- D024 TiPd3 (20-21) surface (P6_3/mmc): r2SCAN surface energy 1.99 J/m2
- PbZrO4 (P2/c): AFQMC on cohesion (against r²SCAN) correction by AFQMC to the cohesive energy 0.18 eV per atom
- LiFeAlH6 (P6_3): HSE06 computed least direct gap 3.50 eV
- HoFe6Al6 (Immm): r2SCAN (remark: 4f moments left out; the magnetic order is undecided) magnetic moment 0.93 μB/atom [experiment: HoFe6Al6 (alloy, I4/mmm): saturation moment per atom = 0 μB (4.2 K, magnetization)]
- CsTb2Ag3Se5 (Cmcm): r²SCAN+rVV10 density 6.78 g/cm³, energy above competing phases -22 meV/atom
- LiAsSe2 (Cc): diffusion Monte Carlo on cohesion (with LDA's fixed nodes) cohesive energy by diffusion Monte Carlo 2.99 eV per atom
- ordered Mg0.25Cd0.25Zn0.5Te (I-4), light: lamp, lifetime: 1, gap: HSE06, bands: semilocal: AMSET (on r²SCAN's bands) mobility of electrons in the cell 414.9 cm²/(V s), mobility of holes in the cell 45.9 cm²/(V s)
- ilmenite-type LiAsO3: r²SCAN+rVV10 formation energy -1.77 eV/atom
- BaGa2Te4 (P4/nbm): r²SCAN+rVV10 shear modulus 15 GPa, Young's modulus 38 GPa
- Zn3Al2S6 (R3): r2SCAN volume 20.7 Å³/atom
- NaTlO (C2/m): r2SCAN computed band gap 1.71 eV
- half-Heusler ZrCoSb (F-43m): r2SCAN magnetic moment 0.00 μB/atom
- TlYS2 (R-3m): r²SCAN+rVV10 bulk modulus 53 GPa
- HP3-SiS2: AFQMC on cohesion (with the RPA's size correction) cohesive energy by AFQMC 4.364 eV per atom, share of the cohesive energy that comes from correlation 40 % [experiment: SiS2 (Ibam): cohesive energy = 4.21 eV per atom (heats of formation)]
- Eu3HgO (Pm-3m): r2SCAN formation energy -1.45 eV/atom
- epsilon-Ti2N (1 0 1) surface: r2SCAN surface energy 2.75 J/m2
- Hg3BeS4 (I-42m): r²SCAN+rVV10 formation energy -0.44 eV/atom
- CrB4 (Pnnm): r2SCAN bulk modulus 282 GPa [experiment: bulk modulus = 232 GPa]
- K3NaSn3Se8 (P4/nbm): r²SCAN+rVV10 formation energy -0.92 eV/atom
- Sc3IrC4 (C2/m), (010) surface: r2SCAN work function 1.99 eV
- Ca2Si5N8 (Cc), (110) surface: r2SCAN (remark: may be polar) surface energy 2.24 J/m2
- Ca5GeSi2 (I4/mcm): r2SCAN density 2.53 g/cm³, energy above competing phases -4 meV/atom, cohesive energy 3.59 eV/atom, states at Fermi level 0.24 per eV per atom
- Ba5Bi2O2 (4 0 -1) surface (C2/m): r²SCAN+rVV10 surface energy 0.54 J/m2
- Ba2SiSe3S (P2_1/m): HSE06 computed band gap 3.35 eV